According to r2SCAN meta-GGA, Ag$_{4}$AlTa (space group F$\bar{4}$3m) has a DOS within ~0.2 eV of E$_{F}$ of 1.094 states/eV per atom.
According to r2SCAN+D4, NaCl-type BaO (-2.4% biaxial strain in the (001) plane) has a strain energy E$_{s}$ of 13.26 meV/atom and a half-trace of the in-plane stress tensor (compression negative) of -4.239 GPa.
According to WC, C$_{3}$Ta$_{2}$V (space group P$\bar{3}$m1) has a DOS within ~0.2 eV of E$_{F}$ of 0.400 states/eV per atom.
At the r2SCAN meta-GGA level, Au2AgCoIn2 (space group C2) (remark: not the ground state; doubtful: the cell may not be fully relaxed; without LO-TO splitting) shows an ω$_{max}$(Γ) of 207 1/cm.
At the vdW-DF3-opt1 level, LiScIrSb (space group F-43m) shows a harmonic mean of the directional hole effective masses of 0.319 mₑ.
At the r2SCAN meta-GGA level, YCu (space group P63/mmc) (on the lattice of YPt) (remark: doubtful) shows a minimum optical phonon frequency ω$_{min}$ at the Γ point (imaginary modes negative) of 86.11 1/cm.
According to r2SCAN meta-GGA, BeCd$_{4}$S$_{2}$Se$_{3}$ (space group R3m) (remark: doubtful) has an average high-frequency dielectric constant of 6.003 and a directionally averaged long-wavelength refractive index of 2.450.
According to DFT-LDA, ordered CdIn$_{0.5}$Al$_{1.5}$O$_{4}$ (space group R$\bar{3}$m) has a cell volume per atom of 11.0 Å3/atom.
According to r2SCAN+rVV10, ordered In$_{0.25}$Al$_{0.75}$P$_{0.25}$Sb$_{0.75}$ (space group Pmm2) (remark: doubtful: it includes the strain energy of another functional's geometry) has an E$_{f}$ of -0.27 eV/atom.
At the r2SCAN meta-GGA level, AsLiSr (space group P4/nmm) shows a cell volume per atom of 23.3 Å3/atom. Experimentally, AsLiSr (Pnma) has a volume of 23.13 Å³/atom (295 K, diffraction).
According to GGA-PBEsol, CuNa$_{2}$PS$_{4}$ (space group I$\bar{4}$2m) has an E$_{f}$ of -0.61 eV/atom.
According to GGA-PBEsol, Ni$_{2}$Sb$_{2}$Sr (space group P$\bar{3}$m1) has a cell volume per atom of 22.8 Å3/atom.
At the HSE06 hybrid DFT level, Ga$_{2}$SbTe$_{4}$ (space group I4/m) shows a cell volume per atom of 32.4 Å3/atom.
According to GGA-PBEsol, In$_{6}$N$_{8}$SnZn (space group P$\bar{4}$2m) has an elastic constant C$_{44}$ of 81.19 GPa, a Poisson's ratio from the Hill-averaged bulk and shear moduli of 0.325, a polycrystalline P-wave velocity of 5.533 km s⁻¹, a polycrystalline transverse sound velocity of 2.816 km s⁻¹ and an elastic-constant Debye temperature T$_{D}$ of 380.9 K.
At the GGA-PBEsol level, ordered Sn$_{0.2}$Ge$_{0.8}$ (space group R3m) (at 6 GPa) shows a cell volume per atom of 23.2 Å3/atom.
According to r2SCAN meta-GGA, In$_{3}$Rh$_{2}$ (space group P$\bar{3}$m1) (at 8 GPa) has a computed electronic band gap of 0.00 eV.